Calculated properties

With r²SCAN+rVV10, we obtain for C13H11FeN2O9 [P-1] a net magnetic moment μ of 0.00 μ_B/atom.
Calculations on PbKBrF₂ [Cmcm, #63] with r2SCAN yield an occupation n_4p per Br atom of 5.6, a barycentre of the filled part of the Br 4p band referenced to the valence band edge E_v of -0.57 eV, an occupation n_2p per F atom of 5.7 and a barycentre of the filled part of the F 2p band referenced to the valence band edge E_v of -3.00 eV.
Calculations on UPSe [P4/nmm] with r2SCAN yield a net magnetic moment μ of 0.83 μ_B/atom. Measurements on UPSe (I4/mmm) find a saturation moment per atom of 0.3433 μB (5 K, spontaneous moment from easy-axis magnetisation).
With r2SCAN, we obtain for RbK₃Se₂O₆ [P3̄, #147] an electron eff. mass (ab plane) of 1.4 m0 and a m_e*[001] of 1.6 m0.
With r²SCAN with spin–orbit coupling, we obtain for La5InSe8 [I-4] a spin-splitting energy ΔE (VB) of 0.00 meV, a spin-splitting coefficient α_VB of 0.09 eV Å and a conduction-electron spin splitting of 0.00 meV.
Calculations on CrSbS₂ [R3̄m, #166] with r2SCAN yield an average atomic basin volume of chromium from Bader analysis of 9.4 Å3, an average atomic basin volume of antimony from Bader analysis of 29.1 Å3 and an average atomic basin volume of sulfur from Bader analysis of 22.8 Å3.
With r2SCAN, we obtain for Al₄IrNiSr₂ [Amm2, #38] an average atomic basin volume of strontium from Bader analysis of 20.4 Å3, an average atomic basin volume of nickel from Bader analysis of 29.4 Å3, an average atomic basin volume of iridium from Bader analysis of 40.7 Å3 and an average atomic basin volume of aluminum from Bader analysis of 15.3 Å3.
With r2SCAN, we obtain for Pt₂Sr₇Na₃ [Cmmm, #65] a ρλ along the worst axis of 48.5 ×10⁻¹⁶ Ω m².
With r²SCAN+rVV10, we obtain for scandium monotelluride [P4/nmm, #129] an optical dielectric constant (real part, 633 nm) of 3.2 and an absorptive part ε_2 of the complex permittivity for 633 nm light of 4.2.
With r2SCAN, we obtain for SrRhZn3 [P4/nmm] a Sr 4d partial density of states at the Fermi level per eV per Sr atom of 0.56, a Rh 4d partial density of states at the Fermi level per eV per Rh atom of 0.28 and a Zn 3d partial density of states at the Fermi level per eV per Zn atom of 0.007.
With r2SCAN, we obtain for FeNiCu2 [R3m] an average Fe Bader charge of 0.21 e, an average Ni Bader charge of -0.14 e and an average Cu Bader charge of -0.04 e.
Calculations on Al₇Cu₂Sc₃ [R3̄m, #166] with r2SCAN yield an occupation n_3d per Sc atom of 1.9, a centroid of the occupied Sc 3d PDOS (E_F = 0) of -1.54 eV, an occupation n_3d per Cu atom of 9.7, a centroid of the occupied Cu 3d PDOS (E_F = 0) of -3.99 eV, an occupation n_3p per Al atom of 2.5 and a centroid of the occupied Al 3p PDOS (E_F = 0) of -3.60 eV.
With r2SCAN, we obtain for Pd₂Rh₄Zr₂B [I4/mmm, #139] a σ_abs/V for a small spherical nanoparticle in water at λ = 400–700 nm of 7.7 μm²/μm³ and a σ_abs/V for a small spherical nanoparticle in water at λ = 700–1350 nm of 2.6 μm²/μm³.
Calculations on CuZnSb [F-43m] with r2SCAN yield a DOS at E_F of 0.25 per eV per atom.
Calculations on C₉H₁₀NO₁₂Pr [P1̄, #2] with r²SCAN+rVV10 shifted to the HSE06 gap yield a 589 nm index of refraction with vibration direction approximately normal to (100) of 1.62, a refractive index at 589 nm in a direction 27° from the b axis of 1.81 and a n (λ = 589 nm, E at 35° to c) of 1.86.
Calculations on BiGa₂In₆ [C2/m, #12] with r2SCAN yield an optical dielectric constant (real part, 633 nm) of -38 and an absorptive part ε_2 of the complex permittivity for 633 nm light of 29.